Computed values

According to r2SCAN+rVV10, trigonal Lu$_{3}$SeS$_{2}$ (space group P$\bar{3}$m1) has a density of 9.27 g/cm³, a signed distance to the hull of all other phases (positive above) of 16 meV per atom, an atomisation energy per atom of 5.78 eV per atom and an electronic density of states at the Fermi level N(E$_{F}$) of 0.44 per eV per atom.

According to HSE06 with independent particles, at 589 nm, monoclinic USb$_{2}$O$_{6}$ (space group C2/m) (wavelength: 589) has a sub-direct-gap refractive index at 589 nm calculated with the HSE06 hybrid functional of 2.23 and a HSE06 birefringence at 589 nm (if below the direct band gap) of 0.124.

According to the study of a defect (r2SCAN, against HSE06's band edges, with one trapped carrier's self-interaction removed), vanadium substituting for Cr in monoclinic CrBa$_{2}$O$_{5}$ (space group C2/m) has a ΔH$_{f}$ of the defect at E$_{F}$ = E$_{VBM}$ + E$_{g}$/2 in its most favorable growth limit of 1.16 eV.

According to r²SCAN, the (100) surface of orthorhombic Ti$_{2}$ScN (space group Cmmm) has a workfunction of 3.74 eV.

When NaOCN (R3m) is measured, the volume is 13.93 Å³/atom (diffraction). According to r2SCAN+rVV10, rhombohedral sodium cyanate (space group R3m) has an average volume per atom of 13.6 Å³ per atom.

According to r²SCAN, the (112) surface of orthorhombic Al$_{4}$Tb (space group Imma) has a surface energy σ of 1.25 J m-2.

According to r²SCAN, Zr8C3N4 (space group C2/m) has a ΔE$_{f}$ of -1.49 eV per atom.

According to r²SCAN, the (001) surface of orthorhombic Al$_{3}$Co$_{5}$ (space group Cmmm) has a surface energy σ of 2.33 J m-2.